compound; space group; case; method; remark; result; measured
Ag1 Al3 As2 Te2; P-4m2; -; GGA-PBEsol; -; cell volume per atom 26.3 Å3/atom; -
Ba1 Cu1 Ge3; I4mm; -; HISS; -; cell volume per atom 21.1 Å3/atom; -
Y2SiS; I41/amd; -; HSE06 hybrid DFT; -; electronic density of states near the Fermi level (within about 0.2 eV) 0.119 states/eV per atom; -
HfTiS4; C2/c; -; r2SCAN+rVV10; -; cell volume per atom 20.8 Å3/atom; -
Al3 Ni5; Cmmm; -; PET-OMAD-S (machine-learned potential); -; cell volume per atom 11.3 Å3/atom; -
MgScPtRh; F-43m; -; DFT-LDA; doubtful; electronic density of states near the Fermi level (within about 0.2 eV) 0.418 states/eV per atom; -
Ga1 Ge1 V4; P4/mmm; +2% biaxial strain in the (001) plane; mBEEF; -; "electronic density of states near the Fermi level (within about 0.2 eV) 0.822 states/eV per atom; strain energy E_s 11.30 meV/atom; mean in-plane stress (negative in compression) 6.574 GPa"; -
Al3 Co1 Ni1 Ru1; P4mm; -; MACE-MPA-0 (machine-learned potential); -; "Voigt–Reuss–Hill shear modulus 100.5 GPa; Young's modulus E in the Hill approximation 253.7 GPa; C11 284.1 GPa; C12 132.0 GPa; C13 117.4 GPa; C33 302.2 GPa"; -
LaY2NC2; P-3m1; -2% biaxial strain in the (0001) plane; r2SCAN meta-GGA; -; "electronic density of states near the Fermi level (within about 0.2 eV) 1.055 states/eV per atom; strain energy E_s 10.62 meV/atom; mean in-plane stress (negative in compression) -5.101 GPa"; -
1T-silicon ditelluride; -; +1% uniaxial strain along [11-20]; BEEF-vdW; without LO-TO splitting; highest optical phonon frequency at Γ 297 1/cm; -
CuIn; P63/mmc; +3% uniaxial strain along [1-100]; r2SCAN meta-GGA; doubtful: the k-mesh, or the interpolation on it, may be too coarse; "c-axis length 4.904 angstrom; distance from copper to the closest atom in its first coordination shell 2.452 angstrom"; -
BaSn2I6; R-3m; -; rVV10; -; "hole conductivity effective mass (directional harmonic mean) 1.737 m_0; Voigt–Reuss–Hill shear modulus 6.72 GPa; Young's modulus E in the Hill approximation 17.65 GPa; C11 25.59 GPa; C12 11.17 GPa"; -
Ag2 Al3 Hf1 Ni1 Ti2; Amm2; -; AM05; -; electronic density of states near the Fermi level (within about 0.2 eV) 0.681 states/eV per atom; -
Cu1 Ga1 La1 Pt1; R3m; -; r2SCAN meta-GGA; -; ΔE_f -0.74 eV atom⁻¹; -
monoclinic zirconium dioxide; -; -; r2SCAN meta-GGA; -; "ρ 5.778 g/cm^3; mean distance to the closest neighbouring atom 2.087 angstrom; lattice parameter a 5.154 angstrom; lattice constant b 5.226 angstrom; c-axis length 5.331 angstrom; cell angle beta (conventional cell) 99.41 °"; density = 5.89 g/cm³ (baddeleyite, specific gravity), a = 5.147, b = 5.205, c = 5.319 Å (powder XRD, on the paper's own axes)
Nb1 Si4 Ti1 Zr2; Pm; -; HISS+SOC; -; calculated VBM–CBM gap 0.00 eV; -
MoCuAl; P4/nmm; -; vdW-DF-cx; -; electronic density of states near the Fermi level (within about 0.4 eV) 0.423 states/eV per atom; -
Ba2 Cs1 F5; I4/mmm; -; r2SCAN+rVV10+SOC; -; calculated VBM–CBM gap 6.71 eV; -
SrCaHgF6; Imm2; -; GGA-PBEsol; -; "Voigt–Reuss–Hill shear modulus 27.88 GPa; Young's modulus E in the Hill approximation 75.44 GPa; frequency of the highest optical mode at Γ in the computed cell 354.1 1/cm; energy relative to the composition-weighted average of Ca₂HgF₆ and Sr₂HgF₆ in their Immm forms 4.810 meV/atom; VRH Poisson's ratio 0.353; longitudinal sound speed in the polycrystalline material 4.663 km/s"; -
C2 Sb1 Sc4 Sn1; P-6m2; -; GGA-PBEsol; -; cell volume per atom 17.6 Å3/atom; -
S1 Se2 Te1 Zn4; Pmm2; +3.6% shear strain between [100] and [010]; Stillinger-Weber (force field); -; min. optical phonon freq. at Γ (imag. as negative) 68.35 1/cm; -
Al1 As1 O1 Zn1; Pca2₁; -; r2SCAN meta-GGA; -; min. optical phonon freq. at Γ (imag. as negative) 81.08 1/cm; -
Cu5 Ni1 Sb3 Sn3; R3; -; r2SCAN meta-GGA; -; calculated VBM–CBM gap 0.00 eV; -
B3 magnesium sulfide; -; -; WC; -; cell volume per atom 23.2 Å3/atom; MgS (Fm-3m): volume = 17.61 Å³/atom (diffraction)